Simulation summary

compound	symmetry	system	theory	remark	result	experimental value
cubic Laves phase ZrMo2	-	-0.8% biaxial strain in the (001) plane	r2SCAN+rVV10	-	density of states within about 0.2 eV of the Fermi energy 0.510 states/eV per atom	-
Co3 Pd1	No. 187	-	DFT (PBEsol)	-	density of states within about 0.2 eV of the Fermi energy 0.978 states/eV per atom; average v_F 3.042 10⁵ m/s; spin polarization ratio near the Fermi energy -68.36 %; max. atomic spin moment m_s 1.835 μ_B	-
VNiSi	F-43m	-	DFT (PBEsol)	-	density of states within about 0.2 eV of the Fermi energy 1.325 states/eV per atom; average v_F 1.431 10⁵ m/s; spin polarization ratio near the Fermi energy 78.63 %; max. atomic spin moment m_s 0.728 μ_B	-
gold dioxide (AuO2)	No. 166	-	DFT-LDA	-	density of states within about 0.2 eV of the Fermi energy 0.792 states/eV per atom; average v_F 2.281 10⁵ m/s	-
Al1 B3 Cr1	No. 8	-3% biaxial strain in the (001) plane, other dimensions held	DFT (PBE)	doubtful	density of states within about 0.2 eV of the Fermi energy 0.165 states/eV per atom	-
SiC	P-6m2	-	r2SCAN meta-GGA	-	density of states within about 0.2 eV of the Fermi energy 0.266 states/eV per atom; average v_F 11.49 10⁵ m/s	-
iridium(IV) sulfide (IrS2)	No. 164	-	r2SCAN meta-GGA	-	density of states within about 0.2 eV of the Fermi energy 0.476 states/eV per atom; average v_F 4.599 10⁵ m/s	-
Al1 Hg1 O2	No. 166	-	rVV10	-	density of states within about 0.2 eV of the Fermi energy 0.374 states/eV per atom; average v_F 3.589 10⁵ m/s	-
Hf1 Nb2 Si4 Zr1	No. 25	-	r2SCAN meta-GGA	-	density of states within about 0.2 eV of the Fermi energy 0.399 states/eV per atom	-
Al7 Ni1	No. 65	-3% uniaxial strain along [100]	PBE+rVV10L	-	density of states within about 0.2 eV of the Fermi energy 0.400 states/eV per atom	-
Al1 Mo3	No. 71	+3% shear strain between [010] and [001]	DFT (PBE)	-	density of states within about 0.2 eV of the Fermi energy 0.772 states/eV per atom; average v_F 3.679 10⁵ m/s; E(ε) − E(0) 3.010 meV per atom; shear stress component 2.046 GPa	-
fcc nickel	-	-	WC	-	density of states within about 0.2 eV of the Fermi energy 1.629 states/eV per atom; average v_F 2.896 10⁵ m/s; spin polarization ratio near the Fermi energy -78.83 %; max. atomic spin moment m_s 0.636 μ_B	ordered moment 0.6 μB (for Ni, reduced to saturation at 0 K)
Mo1 Re1 Se4	-	nanosheet	WC	-	density of states within about 0.2 eV of the Fermi energy 0.409 states/eV per atom	-
Ru1 Ti1	No. 221	on the lattice of HfRu	DFT (PBE)	-	density of states within about 0.2 eV of the Fermi energy 0.281 states/eV per atom; average v_F 5.846 10⁵ m/s; directionally averaged bare plasma frequency 3.820 eV; product of resistivity and electron mean free path, averaged over directions 20.23 10⁻¹⁶ Ω m²	-
B2 ZrRu	No. 221	-	DFT (PBE)	-	density of states within about 0.2 eV of the Fermi energy 0.304 states/eV per atom; VRH shear modulus G 79.79 GPa; Hill-averaged Young's modulus 209.0 GPa; elastic stiffness constant C11 332.3 GPa; elastic stiffness constant C12 108.2 GPa; elastic stiffness constant C44 63.40 GPa	-
S5 Ta2	No. 10	at 3 GPa	DFT (PBEsol)	-	density of states within about 0.2 eV of the Fermi energy 0.538 states/eV per atom	-
CsCl-type CoGa	-	-	DFT (PBEsol)	-	density of states within about 0.2 eV of the Fermi energy 0.700 states/eV per atom; average v_F 2.651 10⁵ m/s	-
Eu1 Ge2 Pd2	No. 129	at 12 GPa	DFT (PBE)	doubtful	density of states within about 0.2 eV of the Fermi energy 0.976 states/eV per atom; spin polarization ratio near the Fermi energy 54.36 %	-
Co2NiSi6	P-3m1	-0.5% biaxial strain in the (0001) plane	DFT (PBE)	-	density of states within about 0.2 eV of the Fermi energy 0.217 states/eV per atom	-
C1 N1 Nb1 Ti1	No. 123	-	SCAN	-	density of states within about 0.2 eV of the Fermi energy 0.372 states/eV per atom; average v_F 7.433 10⁵ m/s	-
C1 N2 V1 Zr2	No. 71	-	revPBE	-	density of states within about 0.2 eV of the Fermi energy 0.543 states/eV per atom; spin polarization ratio near the Fermi energy 30.63 %; max. atomic spin moment m_s 0.939 μ_B	-
Ga5 N1 Sb4	No. 123	-	DFT (PBEsol)	doubtful	density of states within about 0.2 eV of the Fermi energy 0.446 states/eV per atom	-
rock-salt ZrN	Fm-3m	+1.5% biaxial strain in the (001) plane	SCAN	-	density of states within about 0.2 eV of the Fermi energy 0.327 states/eV per atom; average v_F 10.25 10⁵ m/s; E(ε) − E(0) 10.76 meV per atom; half-trace of the in-plane stress tensor (compression negative) 8.753 GPa	-
L10 NiFe	No. 123	at 6 GPa	DFT (PBE)	-	density of states within about 0.2 eV of the Fermi energy 0.623 states/eV per atom; average v_F 4.615 10⁵ m/s; spin polarization ratio near the Fermi energy -36.94 %; max. atomic spin moment m_s 2.599 μ_B	Fe0.5Ni0.5 (alloy, Fm-3m) at ambient pressure: ordered moment 2.54 μB (single crystal, for Fe, 300 K, disordered, neutron scattering)
tungsten trisulphide (WS3)	No. 74	+1% biaxial strain in the (010) plane	DFT (PBE)	-	density of states within about 0.2 eV of the Fermi energy 0.563 states/eV per atom	-
As1 Ce1 S1	No. 129	-	DFT (PBE)	-	density of states within about 0.2 eV of the Fermi energy 1.790 states/eV per atom; spin polarization ratio near the Fermi energy 82.27 %; max. atomic spin moment m_s 0.631 μ_B	-
Hg1 Li5	No. 187	-	r2SCAN meta-GGA	-	density of states within about 0.2 eV of the Fermi energy 0.425 states/eV per atom	-
Ta2 W3	No. 69	+2% uniaxial strain along [100]	DFT (PBEsol)	-	density of states within about 0.2 eV of the Fermi energy 0.584 states/eV per atom; E(ε) − E(0) 5.500 meV per atom; uniaxial stress (tension positive) 5.160 GPa	-
theta-Ga2Cu	No. 123	-	DFT (PBEsol)	-	density of states within about 0.2 eV of the Fermi energy 0.331 states/eV per atom; VRH shear modulus G 30.33 GPa; Hill-averaged Young's modulus 81.08 GPa; elastic stiffness constant C11 147.1 GPa; elastic stiffness constant C12 20.81 GPa; elastic stiffness constant C13 74.98 GPa	-
Nb1 W7	No. 115	+1.6% uniaxial strain along [100], other dimensions held	DFT-LDA	doubtful	density of states within about 0.2 eV of the Fermi energy 0.459 states/eV per atom	-
Ni3 Sn4	No. 12	-	DFT (PBE)	-	density of states within about 0.2 eV of the Fermi energy 0.438 states/eV per atom	-
B2 ZnCu	-	-	r2SCAN meta-GGA	-	density of states within about 0.2 eV of the Fermi energy 0.242 states/eV per atom; average v_F 13.27 10⁵ m/s	-